AgCuO2 (C2/m): theory against experiment

Bulk modulus. Calculations give 68 GPa with r2SCAN+U, 64 GPa with r2SCAN, 85 GPa with r2SCAN+U+rVV10 and 82 GPa with r2SCAN+rVV10. In the lab it is 118.2 GPa (high-pressure X-ray powder diffraction to 36 GPa).